Computed values

zinc-blende GaSb [F-43m] (at 4.5 GPa) was studied in r²SCAN (remark: without LO-TO splitting), where its highest zone-center phonon frequency equals 245 cm-1. In the lab, GaSb (zinc blende, F-43m) at ambient pressure shows a highest zone-centre phonon of 225.6 cm⁻¹ (Raman scattering). Ruddlesden-Popper Ba2ZrO4 ([110], [001] shear strain component = +2.25%) was studied in GGA-PBEsol (remark: without LO-TO splitting), where its highest zone-center phonon frequency equals 532 cm-1. Within GGA-PBEsol, monoclinic Zr2CoSi2 [C2/m] (uniaxial strain ε = +1.6% along [010]) (remark: without LO-TO splitting) is found to have a highest zone-center phonon frequency of 417 cm-1. tetragonal YNiHgSn2 [I-4m2] was studied in LDA (remark: without LO-TO splitting), where its highest zone-center phonon frequency equals 214 cm-1. Within HSE, cubic Zr4PdPt3Ge4 [P-43m] (remark: without LO-TO splitting) is found to have a highest zone-center phonon frequency of 246 cm-1. cubic Rb2LiInF6 [Fm-3m] was studied in r²SCAN (remark: without LO-TO splitting), where its highest zone-center phonon frequency equals 496 cm-1. Within GGA-PBEsol, tetragonal ScCuMnGe2 [I-4m2] (remark: without LO-TO splitting) is found to have a highest zone-center phonon frequency of 281 cm-1. Within r²SCAN, rock-salt BaO [Fm-3m] (remark: without LO-TO splitting) is found to have a highest zone-center phonon frequency of 104 cm-1. Experimentally, BaO (Fm-3m) has a highest zone-centre phonon of 146 cm⁻¹ (infrared TO mode). Within SevenNet-l3i5+D3(BJ) (machine-learned potential), gamma-GaSe [R3m] (uniaxial strain ε = +2% along [1-100]) (remark: without LO-TO splitting) is found to have a highest zone-center phonon frequency of 283 cm-1. In the lab, unstrained GaSe (γ, R3m) shows a highest zone-centre phonon of 307.4 cm⁻¹ (single crystal, 298 K, A1 mode, Raman scattering). Within r²SCAN, Mg2AuGaSe4 [I-42m] (at 8 GPa) (remark: without LO-TO splitting) is found to have a highest zone-center phonon frequency of 348 cm-1. Within PET-OMat-S (machine-learned potential), hexagonal Hf2Sn [P63/mmc] (remark: without LO-TO splitting) is found to have a highest zone-center phonon frequency of 179 cm-1. orthorhombic V4N [Cmmm] was studied in GGA-PBEsol (remark: doubtful: it relaxed to a cell whose proportions differ from the given one's by over 8%; without LO-TO splitting), where its highest zone-center phonon frequency equals 751 cm-1. orthorhombic PdNiGeSi [Pmc21] was studied in GGA-PBEsol (remark: without LO-TO splitting), where its highest zone-center phonon frequency equals 372 cm-1. Nb2CrMn [Fm-3m] (-2% uniaxial strain along [001]) was studied in GGA-PBEsol (remark: without LO-TO splitting), where its highest zone-center phonon frequency equals 277 cm-1. Within r²SCAN, tetragonal Y6Mg2AlIn3 [I4mm] (remark: without LO-TO splitting) is found to have a highest zone-center phonon frequency of 238 cm-1. Within GGA-PBEsol, tetragonal ScZr2MgN [P4/mmm] (remark: without LO-TO splitting) is found to have a highest zone-center phonon frequency of 530 cm-1.